DFT results

Within LDA (VWN), AlFeMn2 (space group No. 123) is found to have a theoretical bandgap energy of 0.00 eV.
InTaTi2 (space group No. 123) was studied in r2SCAN, where its theoretical bandgap energy equals 0.00 eV.
Within PBEsol, chalcopyrite silver indium disulfide ([100], [001] shear strain component = +3%) is found to have a strain energy per atom of 1.547 meV per atom and a τ of 0.695 GPa.
SnPt2MgSr (space group No. 119) was studied in GAM, where its formation enthalpy equals -0.46 eV atom⁻¹.
Ga4IrPdLa2 (space group No. 38) was studied in PET-OMAD-S (machine-learned potential) (remark: doubtful: it relaxed to a cell whose proportions differ from the given one's by over 8%; without LO-TO splitting), where its top zone-centre optical mode equals 196 cm^-1.
Hg4Mg2TeSSe4 (space group No. 12) was studied in PBEsol, where its electronic density of states near the Fermi level (within about 0.4 eV) equals 0.330 states/eV per atom.
SnC5Si2 (space group No. 82) was studied in r2SCAN, where its electron effective mass m* equals 0.55 m_0.
CaPt2Zn3 (space group P6/mmm) was studied in LDA, where its electronic density of states near the Fermi level (within about 0.2 eV) equals 0.322 states/eV per atom.
Within SCAN, anti-NiAs-type niobium(III) nitride (+1% (11-20) biaxial strain, out-of-plane dimension fixed) is found to have an electronic density of states near the Fermi level (within about 0.2 eV) of 0.190 states/eV per atom, a Fermi velocity averaged over the Fermi surface of 4.310 10⁵ m/s, a strain energy per atom of 4.739 meV per atom and a half-trace of the in-plane stress tensor (compression negative) of 7.700 GPa.
Within r2SCAN, RuLaC2 (space group No. 63) is found to have a lattice constant a of 4.362 angstrom, a b lattice parameter of 9.852 angstrom, a c of 5.336 angstrom, a volumetric mass density of 7.646 g/cm3 and a mean NN distance of 1.883 angstrom.
Hg2ZnAu6Pt3 (space group No. 35) (-2% (100) biaxial strain) was studied in r2SCAN, where its volume per atom equals 17.0 Å³ per atom.
Within r2SCAN, GaAlZn2Ag2Te6 (space group No. 1) is found to have an electron effective mass m* of 0.12 m_0.
Within LDA, Cd2Pd (space group No. 164) is found to have a lowest ω_opt(Γ) (< 0 if imaginary) of 64.23 cm^-1.
Within PBEsol, Hg2ZnSeTe2 (space group I-4m2) is found to have a lowest ω_opt(Γ) (< 0 if imaginary) of 23.62 cm^-1.
Within r2SCAN+rVV10, Mo3Te5Se (space group R3) is found to have a formation enthalpy of -0.28 eV atom⁻¹.
Within optB88-vdW, γ-TeO2 (space group P212121) (remark: doubtful: it relaxed to a cell whose proportions differ from the given one's by over 8%) is found to have a theoretical bandgap energy of 2.74 eV. In the lab, TeO2 (amorphous) shows an optical gap of 3.37 eV.
AgIrCaBaN (space group No. 74) was studied in PBEsol, where its volume per atom equals 21.6 Å³ per atom.
CoAuS2 (space group No. 194) was studied in HSE06, where its theoretical min. direct gap equals 2.330 eV and its hole effective mass (harmonic mean over directions) equals 0.556 m_0.
AlGa4N2Sb3 (space group No. 160) was studied in HSE06, where its theoretical bandgap energy equals 0.00 eV.
Within r2SCAN, Mo2NbSe2Te4 (space group No. 187) is found to have an electronic density of states near the Fermi level (within about 0.2 eV) of 0.500 states/eV per atom.
Within PBEsol, vacancy-ordered double perovskite caesium hexachloroplatinate (external pressure of 4 GPa) is found to have a lowest ω_opt(Γ) (< 0 if imaginary) of 62.84 cm^-1, a mean phonon thermal conductivity κph at a temperature of 300 K of 1.652 W/m·K and a κl,avg (300 K, no isotope scattering) of 1.687 W/m·K.
Within SevenNet-0 (machine-learned potential), CuBa4 (space group No. 221) (at the lattice parameters of Ba4Pt) is found to have a lowest ω_opt(Γ) (< 0 if imaginary) of 38.99 cm^-1.
Cu2GeS3 (space group Cmc21) was studied in PBEsol, where its volume per atom equals 17.9 Å³ per atom.
Within GW (G0W0@r2SCAN), MgZnO2 (space group P4/mmm) is found to have a theoretical min. direct gap of 5.041 eV. As measured, MgZnO2 (alloy, P63mc) has a band gap of 4.5 eV (film).
Within r2SCAN+rVV10, Cu2CrS4 (space group P-42m) (-1% biaxial strain in the (001) plane) is found to have a volume per atom of 19.6 Å³ per atom.
Within PBEsol, Be2Sn2P3As (space group C2) (-2.4% biaxial strain in the (001) plane) is found to have a lowest ω_opt(Γ) (< 0 if imaginary) of 87.61 cm^-1.
CaLaS2 (space group P4/mmm) was studied in r2SCAN (remark: without LO-TO splitting), where its top zone-centre optical mode equals 270 cm^-1.
Within HSE06, alpha-vanadia (+3% (100) biaxial strain, out-of-plane dimension fixed) is found to have a theoretical bandgap energy of 3.50 eV. As measured, unstrained V2O5 (orthorhombic alpha-V2O5, Pmmn) has an optical gap of 2.47 eV (powder, UV-Vis absorption).
GaAlMg3Se6 (space group No. 160) was studied in PBEsol, where its incompressibility equals 52 GPa.
AgPtIn2 (space group No. 123) was studied in r2SCAN-L (remark: doubtful), where its Fermi velocity averaged over the Fermi surface equals 8.176 10⁵ m/s.
InMo4C2As (space group No. 187) was studied in PBEsol, where its lowest ω_opt(Γ) (< 0 if imaginary) equals 63.10 cm^-1, its phonon-limited basal-plane resistivity at 300 K equals 35.91 μΩ·cm, its ρph(300 K) along c equals 158.6 μΩ·cm, its λep equals 0.891 and its average distance an electron travels between collisions at 300 K equals 2.298 nm.
IrNiCuAl (space group F-43m) was studied in PET-OMat-S (machine-learned potential), where its formation enthalpy equals -0.39 eV atom⁻¹.